Q: What does HSE give for SrMg₂AuGa (I4mm)?
A: The DOS near EF (about ±0.2 eV) is 0.547 states/eV per atom.

Task: estimate the WC result for Cu₂SnS₂Se (Cmc2₁) (remark: doubtful: it includes the strain energy of another functional's geometry).
Answer: ΔHf -0.33 eV/atom

Q: What does GFN1-xTB (tight binding) give for Ga₂Al₃As₅ (Cm) (P = 1 GPa)?
A: The volume per atom is 22.2 Å³ per atom.

Task: estimate the r²SCAN result for LaGaAl (C2/m).
Answer: cell length a 10.93 angstrom, lattice constant b 4.378 angstrom, unit-cell parameter c 7.332 angstrom, calculated density 5.582 g/cc, average nearest-neighbour interatomic distance 2.775 angstrom and β angle of the conventional unit cell 126.9 degrees

Q: What does HSE give for FeInAl₂ (I4/mmm)?
A: The theoretical energy band gap is 0.00 eV.

Q: What does GAM give for NbS (P6₃/mmc) (starting from the wurtzite structure) (remark: doubtful)?
A: The DOS near EF (about ±0.2 eV) is 1.107 states/eV per atom.

Q: What does GGA-PBEsol give for Cd₄SSe₃ (R-3m)?
A: The calculated density is 6.904 g/cc, the average nearest-neighbour interatomic distance is 2.776 angstrom, the cell length a is 3.935 angstrom, the unit-cell parameter c is 38.67 angstrom and the average distance from the Cd site to its 6 nearest neighbors is 2.786 angstrom.

Task: estimate the r²SCAN result for HfAgPtPd (Pmmm).
Answer: calculated density 14.53 g/cc, average nearest-neighbour interatomic distance 2.772 angstrom, cell length a 3.689 angstrom, lattice constant b 4.138 angstrom, unit-cell parameter c 4.401 angstrom and average distance from the Ag site to its 12 nearest neighbors 2.888 angstrom

Q: What does DFT-LDA give for La₂HfZrO₇ (Cm)?
A: The theoretical energy band gap is 3.94 eV.

Experimentally, ZnSe (F-43m) has a band gap of 2.58 eV (298 K, direct).
Q: What does DD-r2SCANH give for ZnSe (P6₃mc)?
A: The theoretical energy band gap is 2.84 eV.

Task: estimate the HSE result for Sn₂Cd₂Se₃Te (Pm).
Answer: DOS near EF (about ±0.2 eV) 0.064 states/eV per atom

Q: What does PET-MAD-S 1.6 (machine-learned potential) give for Rb₂Ba₂BiSb (P-4m2)?
A: The incompressibility is 17 GPa.

Q: What does r²SCAN give for Sr2GaNbO6 (I4/m)?
A: The ΔHf is -2.98 eV/atom.

Task: estimate the GGA-PBEsol result for BiIn (P4/mmm).
Answer: incompressibility 48 GPa

Task: estimate the GGA-PBEsol result for MgRuSn (Pmmm) (on the lattice of MgRuGa).
Answer: DOS near EF (about ±0.2 eV) 0.394 states/eV per atom and mean carrier speed at the Fermi energy 7.482 10⁵ m/s

Task: estimate the AM05+SOC result for Y₂Rh (Fm-3m) (remark: doubtful: it includes the strain energy of another functional's geometry).
Answer: ΔHf -0.46 eV/atom

Q: What does GGA-PBEsol give for NaLiAg₂Sr₂S₄ (Cm)?
A: The electron effective mass m* is 0.21 m0.

Task: estimate the PET-MAD-S 1.6 (machine-learned potential) result for Cu₂InGaTe₄ (I-42m) (+0.5% isotropic strain within the (001) plane).
Answer: volume per atom 28.9 Å³ per atom

Task: estimate the PET-OMat-S (machine-learned potential) result for NaTbO₂ (I4₁/amd).
Answer: volume per atom 14.1 Å³ per atom

Q: What does GGA-PBEsol give for WVC2 (P31m) (on the lattice of WTiC2)?
A: The ρ(300 K) is 55.3 μΩ·cm.

Q: What does r²SCAN give for Ag2HgGeTe4 (I-42m)?
A: The cell length a is 6.377 angstrom, the unit-cell parameter c is 12.70 angstrom, the calculated density is 6.424 g/cc and the average nearest-neighbour interatomic distance is 2.695 angstrom.

Task: estimate the GGA-PBEsol result for Rb2AuAgSe2 (C2/m).
Answer: transverse sound velocity vt of the polycrystalline aggregate 1.075 km s⁻¹ and θD^el 109.4 K

Task: estimate the r2SCAN+D3(BJ)-ATM result for BaSrO8 (C2).
Answer: theoretical energy band gap 0.00 eV

When unstrained Ta2O5 (Pmmm) is measured, the volume is 12.73 Å³/atom (diffraction).
Task: estimate the r2SCAN+rVV10 result for Ta₂O₅ (Pmmn) (+1.6% isotropic strain within the (100) plane).
Answer: volume per atom 14.0 Å³ per atom

Task: estimate the SevenNet-0+D3(BJ) (machine-learned potential) result for MgCd₂Zn₂O₅ (R3m) (+2% isotropic strain within the (10-10) plane).
Answer: total energy per atom referenced to zero strain 4.971 meV atom⁻¹ and average in-plane stress (tensile positive) 2.914 GPa

Task: estimate the r²SCAN result for TiRh5 (Cmmm) (at 15 GPa).
Answer: volume per atom 13.2 Å³ per atom

Q: What does r2SCAN-L give for Sc₂ZnAl₃ (R-3m) (+1.5% isotropic strain within the (0001) plane)?
A: The volume per atom is 17.8 Å³ per atom.

Q: What does MACE-MPA-0+D3(BJ) (machine-learned potential) give for KIrTe₂ (P6₃/mmc)?
A: The incompressibility is 51 GPa.

Q: What does BEEF-vdW give for CaS (P6₃/mmc) (uniaxially strained by -1% along [11-20])?
A: The total energy per atom referenced to zero strain is 0.715 meV atom⁻¹ and the σ_uniaxial (tensile > 0) is -0.883 GPa.

Q: What does r²SCAN give for VAu₃ (Pm-3m)?
A: The calculated density is 15.58 g/cc, the average nearest-neighbour interatomic distance is 2.892 angstrom, the cell length a is 4.090 angstrom and the average distance from the Au site to its 12 nearest neighbors is 2.892 angstrom.

Q: What does r²SCAN give for Al2PAs (P3m1) (at 0.5 GPa)?
A: The lowest optical phonon frequency at Γ (imaginary shown as negative) is 93.67 cm^-1, the orientation-averaged phonon thermal conductivity at 300 K is 61.27 W m-1 K-1, the lattice thermal conductivity perpendicular to the c axis at 300 K is 68.17 W m-1 K-1, the phonon thermal conductivity along the c-axis at 300 K is 47.47 W m-1 K-1 and the average lattice thermal conductivity of the isotopically pure crystal at 300 K is 61.27 W m-1 K-1.

Task: estimate the r2SCAN+rVV10 result for Sc₂PdCu (P4/mmm).
Answer: DOS near EF (about ±0.2 eV) 0.643 states/eV per atom and mean carrier speed at the Fermi energy 5.439 10⁵ m/s